DFT results

[PBE+D3(BJ)] Zr2N2ClBr (space group R3m): mean electron effective mass = 0.85 m_e
[hybrid DFT (HSE06)] rutile (titanium dioxide), (001) face, 7.4 Å film: electron affinity = 3.60 eV; vs expt.: TiO2 (rutile, P42/mnm): electron affinity = 3.9 eV (approximate)
[DFT (LDA)] ordered PbSe0.5S0.5 (space group P4/mmm): volume = 25.8 Å³/atom
[r²SCAN+rVV10] NbWMo2 (space group Cmm2), (010) surface, 6.8 Å film: density of states within about 0.2 eV of the Fermi level = 0.904 states/eV per atom
[DFT (r2SCAN)] Na2PtH6 (space group Fm-3m), (110) surface, 10.2 Å film: computed smallest direct gap = 4.104 eV
[DFT (r2SCAN)] ordered In0.8Al0.2P (space group R3m): hole mass (harmonic mean over directions) = 0.209 m_e
[SCAN] rubidium germanium chloride (RbGeCl3) (space group P21/m), (100) face, 5.5 Å film: ionization energy = 6.62 eV
[DFT (PBEsol)] LiNbO3-type ZnTiO3 (space group R3c), Ga substituting for Zn, 1 in 8: lattice constant a = 5.071 Å, lattice constant c = 13.74 Å, mean distance from the doped site to its 6 nearest neighbours = 2.010 Å, change in volume per atom = -0.222 %
[DFT (PBE)] OsSbS (space group P21/c), (001) surface, 8.7 Å film (remark: doubtful: it includes the strain energy of another functional's geometry): surface energy = 1.30 J/m2
[HSEsol] ordered Hg0.5Zn0.5Te (11-20) (space group P3m1), 6.8 Å film: computed band gap = 2.10 eV
[HSEsol] InGaSSe, neutral Ga vacancy in a sheet, 36-atom cell (remark: doubtful): ionization energy = 6.12 eV
[optB88-vdW] InGaAsP (space group Pmn21) (remark: doubtful: the gap is so narrow that the bands may be crossed or inverted): computed band gap = 0.11 eV
[rigid-ion Morse (force field)] rock-salt zinc oxide (110), 10.6 Å film: surface energy = 1.94 J/m2
[DFT (PBEsol)] ordered W0.5Mo0.5Si2 (110) (space group P4/mmm), 9.0 Å film: mean distance to the nearest neighbour = 2.531 Å, distance between the film's outermost nuclei = 6.892 Å, shortest distance between two atoms = 2.500 Å
[PW91] MoSTe, 2D slab (remark: doubtful): electron affinity = 4.92 eV
[r²SCAN0] YAlInN3 (11-20) (space group P3m1), 4.8 Å film: ionization energy = 4.60 eV
[PBE0] wurtzite SiGe (space group P63mc): computed widest gap near the Fermi level = 1.688 eV, computed gap between filled and empty levels = 1.688 eV; vs expt.: Si0.5Ge0.5 (alloy, amorphous): optical gap = 1.43 eV (film, hydrogenated a-Si,Ge:H, about 50 at.% Ge, magnetron sputtered, Tauc plot)
[DFT (PBE)] IrPtO4 (100) (space group P-421m), 9.1 Å film: mean distance to the nearest neighbour = 1.971 Å, distance between the film's outermost nuclei = 9.004 Å, shortest distance between two atoms = 1.926 Å
[EAM (force field)] Co2PtAl (space group Pmmm): volume = 13.2 Å³/atom
[MACE-MPA-0 (machine-learned potential)] CuAl5O8 (space group Pmna): shear modulus (Hill average) = 87.90 GPa, Young's modulus (Hill average) = 230.8 GPa, highest zone-centre vibration of the computed cell = 736.9 cm⁻¹
[DFT (PBEsol)] ordered Ge0.3Si0.7 (space group Imm2), neutral antisite Si on the Ge sublattice (Si_Ge) (site 1 of 2), 30-atom cell, Si-rich: formation energy = 0.01 eV
[DFT (PBEsol)] copper vanadium selenide (Cu3VSe4) (space group P-43m): lattice constant a = 5.519 Å; vs expt.: a = 5.569 Å (powder)
[DFT (PBE)] Mg2SnSiO6 (space group R3): density = 4.702 g/cm³, mean distance to the nearest neighbour = 1.898 Å, lattice constant a = 5.086 Å, lattice constant c = 13.78 Å, mean distance from Si to its 6 nearest neighbours = 1.839 Å, mean distance from Sn to its 6 nearest neighbours = 2.090 Å
[DFT (PBEsol)] Ca2GeSn3O6 (space group Cm) (remark: doubtful): mean electron effective mass = 0.76 m_e
[DFT (PBE)] lithium cuprate (Li2CuO2) (space group Immm), (010) face, 5.5 Å film: surface energy = 0.76 J/m2
[DFT (r2SCAN)] B20 NiSi (space group P213), (001) surface, 6.7 Å film: work function = 4.68 eV; vs expt.: NiSi (Pnma): work function = 4.82 eV
[DFT (PBE)] Li2FCl (11-20) (space group P3m1), 10.7 Å film: electron affinity = 1.76 eV
[DFT (LDA)] PdSn4 (110) (space group Ccce), 8.6 Å film: work function = 4.34 eV
[DFT (PBE)] In2GeSiO7 (space group Cm), Ga substituting for In, 1 in 8: lattice constant a = 6.660 Å, lattice constant b = 8.784 Å, lattice constant c = 4.876 Å, mean distance from the doped site to its 6 nearest neighbours = 2.049 Å, change in volume per atom = -1.951 %
[DFT (r2SCAN)] ordered AuBr0.5I0.5 (space group Amm2), Br-site Te (Te_Br), 1 in 8 (remark: doubtful: it includes the strain energy of another functional's geometry): substitution energy = 1.01 eV
[DFT (LDA)] Ga2AlSbAs2 (11-20) (space group P3m1), 4.1 Å film: electron affinity = 3.81 eV
[DFT (PBE)] In4P2AsSb (space group Cm): volume = 29.5 Å³/atom